Calculated properties

- hexagonal CoSnO2 (P63/mmc): GGA-PBEsol volume 12.1 Å³ per atom
- orthorhombic V3CN2 (Amm2): GGA-PBEsol bulk modulus 297 GPa
- tetragonal gold (I4/mmm): LDA (remark: doubtful: it relaxed to a cell whose proportions differ from the given one's by over 8%) calculated band gap 0.00 eV [lab value: Au (Fm-3m): band gap = 0 eV (a metal, no gap)]
- monoclinic Ca5As5P3 (Cm): GGA-PBEsol (remark: doubtful) mean electronic relative permittivity 11.31, long-wavelength refractive index (mean over directions) 3.363
- triclinic Y4Lu2WO12 (P-1): r²SCAN mean distance from Lu to its 7 nearest neighbours 2.329 Å
- rhombohedral CoIr3Sb4Se4 (R3): HSE (remark: without LO-TO splitting) highest zone-center phonon frequency 271 cm⁻¹
- HfSn2GeO8 (Cmmm): r²SCAN calculated smallest direct gap 2.554 eV
- B19 WIr: TM volume 14.8 Å³ per atom [lab value: volume = 14.78 Å³/atom (diffraction)]
- tetragonal Rh2ZnAl (P4/mmm): GGA-PBEsol resistivity at 300 K 3.5 μΩ cm
- trigonal Sn2PtS3Se3 (P3m1): r2SCAN+rVV10 mean electron effective mass 0.42 electron masses
- tetragonal HfNi2Cu (I4/mmm): r²SCAN formation energy -0.34 eV per atom
- tetragonal SiGeO4 (I-4), SL with (m, n) = (1, 1): PBEsol+D3 volume 13.9 Å³ per atom
- hexagonal platinum disulfide (P63mc), (0001) biaxial strain, ε = +1.6%: r2SCANh calculated band gap 1.33 eV [lab value: unstrained PtS2 (P-3m1): band gap = 0.95 eV]
- cubic lanthanum polonide (Fm-3m): GGA-PBEsol mean distance to the nearest neighbour 3.271 Å, mean distance from La to its 6 nearest neighbours 3.271 Å
- Ti4ZnInP2 (P-6m2): MACE-MPA-0 (machine-learned potential) shear modulus (Hill average) 46.57 GPa, Young's modulus (Hill average) 121.3 GPa, elastic constant C11 147.7 GPa, elastic constant C12 77.83 GPa, elastic constant C13 82.96 GPa, elastic constant C33 139.7 GPa
- monoclinic HfZrSnS6 (Cm): GW (G0W0 from r2SCAN) calculated band gap 1.66 eV
- tetragonal Zr2Zn (I4/mmm): LDA formation energy -0.18 eV per atom
- monoclinic Zr2PbGeS6Se2 (Cm), (100) biaxial strain, ε = -0.5%: r2SCAN+D3(BJ) lowest optical phonon at the zone centre (negative if imaginary) 31.53 cm⁻¹
- monoclinic Nb2Ru2CN (Pm), at the lattice parameters of Mo2Ru2CN: HISS calculated band gap 0.00 eV
- rhombohedral NaLa2TaO6 (R3): MACE-MPA-0+D3(BJ) (machine-learned potential) volume 14.4 Å³ per atom
- hexagonal CaZnPb (P63mc), P = 0.5 GPa: HSE (remark: without LO-TO splitting) highest zone-center phonon frequency 212 cm⁻¹
- hexagonal YAg2Al3 (P6/mmm): TPSS volume 18.6 Å³ per atom
- trigonal TiMoSi2C4 (P3m1): r²SCAN lattice constant a 3.163 Å, lattice constant c 10.79 Å, density 4.405 g/cm³, mean distance to the nearest neighbour 1.927 Å, shortest distance from Ti to its first shell of neighbours 1.969 Å, longest distance from Ti to its first shell of neighbours 2.134 Å
- hexagonal RbBaCO3F (P-6m2): GGA-PBEsol formation energy -2.46 eV per atom
- trigonal Cd5HgTe6 (P31m): HSE calculated band gap 1.25 eV
- aluminum arsenide, biaxially strained by +2% in the (111) plane, cell otherwise fixed: r2SCAN+D4 (remark: without LO-TO splitting) highest zone-center phonon frequency 350 cm⁻¹ [lab value: unstrained AlAs (zinc blende, F-43m): highest zone-centre phonon = 363 cm⁻¹ (Raman)]
- tetragonal TiSiC2 (P-4m2): PET-OMat-S (machine-learned potential) bulk modulus 172 GPa
- monoclinic scandium dioxide (C2/m): MS0 volume 10.8 Å³ per atom
- trigonal Cd2Zn2S3Te (P3m1), at the lattice parameters of Mg2Zn2S3Te: GGA-PBEsol (remark: without LO-TO splitting) highest zone-center phonon frequency 337 cm⁻¹
- tetragonal B7N4P3 (I-4m2), P = 3 GPa: PET-OMAD-S (machine-learned potential) volume 8.0 Å³ per atom
- orthorhombic CsRb3Pt2H4 (Amm2): GGA-PBEsol volume 23.1 Å³ per atom
- monoclinic Y2H2SOSe2 (Pm): r²SCAN (remark: doubtful: the cell and its end members may not have kept one structure) energy of mixing from YHOSe and YHSSe in the P21/m structure 96.13 meV/atom